First-principles data

1. Cs2 Si1 Te4 (P-1): DFT-PBE cell volume per atom 47.2 Å³ per atom
2. Ni3 Pb1 S4 (Pmmm): DFT (LDA) cell volume per atom 17.7 Å³ per atom
3. N2 O1 Zr2 (I4/mmm), at 4.5 gigapascals: DFT (LDA) cell volume per atom 16.8 Å³ per atom
4. Br3 La3 Mn1 (Pm-3m), moments aligned ferromagnetically: DFT-PBEsol cell volume per atom 30.4 Å³ per atom
5. Al4P2AsSb (Pmm2): DFT-PBE cell volume per atom 23.7 Å³ per atom
6. ordered Sn0.1Ge0.9 (Imm2), at 2 gigapascals: DFT-PBEsol cell volume per atom 23.3 Å³ per atom
7. Y3ScCu4 (Im-3m), -1% biaxial strain in the (111) plane: DFT-r2SCAN cell volume per atom 19.6 Å³ per atom
8. Ba1 O6 Pb1 Sn1 Ti1 (P4_2/mmc), [001] axis strained uniaxially by -0.8%: DFT-PBE cell volume per atom 13.5 Å³ per atom
9. Mg1 Pb3 (Pm-3m): DFT-r2SCAN cell volume per atom 28.7 Å³ per atom
10. B1 In1 P2 (P-4m2), ε_biax = +2% in the (001) plane: LAK cell volume per atom 18.9 Å³ per atom
11. S1 Zr1 (P6_3/mmc): DFT-PBEsol cell volume per atom 17.1 Å³ per atom [measured: S1 Zr1 (P4/nmm): volume = 19.88 Å³/atom (diffraction)]
12. Co3 Fe4 Mn1 (Pm), [001] axis strained uniaxially by -1.5%: MEAM (force field) cell volume per atom 11.5 Å³ per atom